DFT results

Q: What does PBEsol give for cristobalite-type GeO2 (P41212) (+1.5% uniaxial deformation along [100])?
A: The atomic volume is 15 A^3/atom.
When unstrained GeO2 (P42/mnm) is measured, the volume is 9.22 Å³/atom (diffraction).

Task: estimate the evGW0@PBEsol result for CaAl2Te4 (Cccm).
Answer: computed energy band gap 2.4 eV